1. S₂Sn [#227], (001) facet, d_slab = 5.3 Å: BLYP+D3(BJ) theoretical minimum direct band gap 1.189 eV [lab value: bulk S2Sn (P-3m1): smallest direct gap = 2.88 eV (optical measurement)]
2. CuIn2 [C2/m], (010) surface, 6.9 Å film: PBEsol E_surf 0.61 J/m2
3. MoTa [#65], (100) facet, d_slab = 6.4 Å: PBE (remark: doubtful: it includes the strain energy of another functional's geometry) E_surf 3.33 J/m2
4. rock-salt ClLi, (110) facet, d_slab = 3.6 Å: PET-OMat-S (machine-learned potential) E_surf 0.21 J/m2
5. GeP [#12], 2D slab, 3 layers thick: LDA harmonic average of the effective mass of holes over crystal directions 0.280 m_0
6. Al₉BaFe₂ [#191], neutral V_Al (10-fold site), pure-element reservoirs, 24-atom supercell: PET-OMat-S (machine-learned potential) E_f 1.91 eV
7. HgRu₂Si [#123], neutral V_Ru, pure-element reservoirs, 32-atom supercell: PBE (remark: doubtful: it includes the strain energy of another functional's geometry) E_f 0.32 eV
8. MoN₂Zr [#187], (112̄0) facet, d_slab = 4.5 Å: PBE D(E) averaged from about 0.2 eV below to about 0.2 eV above EF 0.598 states/eV per atom
9. CdZnO2 [R3m], neutral Zn vacancy, 28-atom cell, from the pure elements: PBEsol E_f 5.36 eV
10. corundum-type V2O3 [R-3c], (0001) surface, 9.6 Å film: PBE E_surf 1.43 J/m2
11. C [Fd-3m], (111) surface, 16.4 Å film, hydrogen-capped: PBEsol CBM depth below vacuum 0.83 eV
12. SSe₅Sn₂V [#8]: PBE+D3(BJ) lattice parameter a 6.500 Å, cell length b 11.30 Å, c-axis length 5.773 Å, mass per unit volume 5.601 g/cm3, average nearest-neighbour interatomic distance 2.500 Å, cell angle beta (conventional cell) 90.55 degrees
13. GePb [#216]: PBEsol D(E) averaged from about 0.4 eV below to about 0.4 eV above EF 0.154 states/eV per atom
14. Al2AsSb [R3m]: GLLB-SC theoretical minimum direct band gap 1.159 eV
15. TaGe2 [P6222]: r2SCAN (remark: doubtful: it includes the strain energy of another functional's geometry) ΔHf -0.19 eV atom⁻¹
16. PdS₂ [#61], (010) facet, d_slab = 11.2 Å: PBE (remark: doubtful: it includes the strain energy of another functional's geometry) E_surf 0.55 J/m2